First-principles data

According to PBEsol, AlGaPSb in Cc, #9 (remark: doubtful) has a ⟨ε_∞⟩ of 12.21 and a mean long-wavelength refractive index of 3.494. According to MACE-MPA-0 (machine-learned potential), KCsS in P6_3/mmc, #194 has an E_f of -0.87 eV/atom. According to PET-OMAD-S (machine-learned potential), AgGaSTe in I2_12_12_1, #24 has a mean atomic volume of 25.0 Å^3/atom. According to r2SCAN+SOC, B1 ZnTe (remark: doubtful) has an average Fermi velocity of 5.494 10⁵ m/s. At the r²SCAN level, alpha-ZnP2 (uniaxially strained by -0.75% along [001]) shows a unit-cell parameter a of 5.069 Å, a length of lattice vector c of 18.30 Å, a calculated density of 3.598 g/cm3, a ⟨d_NN⟩ of 2.228 Å, a minimum first-shell distance around Zn of 2.342 Å and a longest Zn bond length in the first coordination shell of 2.395 Å. In experiments on unstrained ZnP2 (tetragonal, P41212), a = 5.08, c = 18.668 Å and the density is 3.51 g/cm³. At the PBEsol level, InAl2AsP2 in P3m1 shows a second-order elastic constant C13 of 40.98 GPa, a second-order elastic constant C33 of 142.9 GPa, a second-order elastic constant C44 of 33.27 GPa, a ν_VRH of 0.282, a Vickers hardness predicted by an empirical model of 5.754 GPa and a polycrystalline longitudinal sound velocity of 5.817 km/s. At the r²SCAN level, Ti3Fe in Immm, #71 shows a density of states within about 0.2 eV of the Fermi energy of 0.969 states/eV per atom and an average Fermi velocity of 2.388 10⁵ m/s. At the B1WC level, TiRhAs in F-43m, #216 shows a calculated bandgap energy of 1.78 eV. According to HSE06, Sb3Se2 in R-3m, #166 has a mean atomic volume of 27.8 Å^3/atom. According to GAM, Na2TlNbO4 in I-42m, #121 has a static dielectric constant ε_0 of 25.6. At the PET-OMat-S (machine-learned potential) level, LiSrP in R-3m, #166 shows a compression modulus of 33 GPa. According to PBEsol, Zr4InSnN2 in P-6m2, #187 has a second-order elastic constant C33 of 256.3 GPa, a second-order elastic constant C44 of 93.62 GPa, a ν_VRH of 0.265, a polycrystalline longitudinal sound velocity of 5.832 km/s, a transverse sound velocity v_t of the polycrystalline aggregate of 3.297 km/s and a Debye temperature Θ_D from the average sound velocity of 425.1 K. At the PBEsol level, Sc2YN3 in Immm, #71 (remark: doubtful) shows a min. optical phonon freq. at Γ (imag. as negative) of 155.9 cm⁻¹. At the PBEsol+SOC level, Ta2V2CN3 in P3m1 shows a density of states within about 0.2 eV of the Fermi energy of 0.434 states/eV per atom. According to r²SCAN, ScAuF6 in R-3, #148 has a min. optical phonon freq. at Γ (imag. as negative) of -304.6 cm⁻¹. According to r²SCAN, CdSbO2Cl in P2_1/m, #11 has a static dielectric constant ε_0 of 14.0. At the PET-MAD-S 1.6 (machine-learned potential) level, Fr5CuO2Te in P4/mmm (-1% biaxial strain in the (110) plane) (remark: without LO-TO splitting) shows a highest optical phonon frequency at Γ of 647 cm⁻¹. At the mBEEF level, Ag2CdZrS4 in I-42m, #121 (under biaxial strain of -0.5% in the (100) plane) shows a calculated minimum vertical band gap of 1.858 eV. At the r²SCAN level, Ba3SrZn2P2Sb2 in Pm, #6 shows a first-shell ⟨d⟩ at the P site of 2.269 Å. At the r2SCAN+SOC level, LaAg2Al2 in I4/mmm (+0.75% biaxial strain in the (110) plane) shows a mean atomic volume of 21.6 Å^3/atom. According to optB88-vdW, LaPdZnSi2 in I-4m2, #119 has an E_f of -0.68 eV/atom. At the PET-OMat-S (machine-learned potential) level, Fe3MnB2 in Fmm2 shows a mean atomic volume of 9.0 Å^3/atom. According to HSE06, ZrAgGa2 in P4/mmm, #123 (under biaxial strain of +3% in the (001) plane) has a min. optical phonon freq. at Γ (imag. as negative) of 94.87 cm⁻¹. At the r²SCAN level, La2Ga2TeSe3 in Pm, #6 shows an E_f of -1.51 eV/atom. According to vdW-DF3-opt2, NbB2 in I4_1/amd, #141 has a calculated bandgap energy of 0.00 eV. In experiments on NbB2 (P6/mmm), the band gap is 0 eV (a metal, no gap). According to TASK, Ga3AlP3Sb in Amm2, #38 has an electron effective mass of 0.16 m₀. At the r²SCAN level, Al3P2As in Pmn2_1, #31 (remark: without LO-TO splitting) shows a highest optical phonon frequency at Γ of 458 cm⁻¹. At the HSE06 level, RaCu2Cl6 in Immm, #71 (remark: doubtful: it relaxed to a cell whose proportions differ from the given one's by over 8%) shows a mean atomic volume of 25.9 Å^3/atom. At the r²SCAN level, Ga2Sc2AlN5 in R3m (at 12 GPa) shows a unit-cell parameter a of 3.001 Å, a length of lattice vector c of 36.56 Å, a calculated density of 5.703 g/cm3, a ⟨d_NN⟩ of 2.103 Å, a minimum first-shell distance around Ga of 2.083 Å and a longest Ga bond length in the first coordination shell of 2.115 Å. According to PET-OMAD-S+D3(BJ) (machine-learned potential), CdGaAsS in R3m, #160 has a second-order elastic constant C44 of 22.07 GPa, a ν_VRH of 0.329, a polycrystalline longitudinal sound velocity of 4.404 km/s, a transverse sound velocity v_t of the polycrystalline aggregate of 2.221 km/s and a Debye temperature Θ_D from the average sound velocity of 261.1 K. According to vdW-DF3-opt2, 1T-TaSe2 (uniaxially strained by +2% along [1-100]) has a mean atomic volume of 21.9 Å^3/atom. When unstrained TaSe2 (P63/mmc) is measured, the volume is 21.75 Å³/atom (diffraction). According to HSE12, MgZnS2 in R3m, #160 has a calculated minimum vertical band gap of 4.004 eV.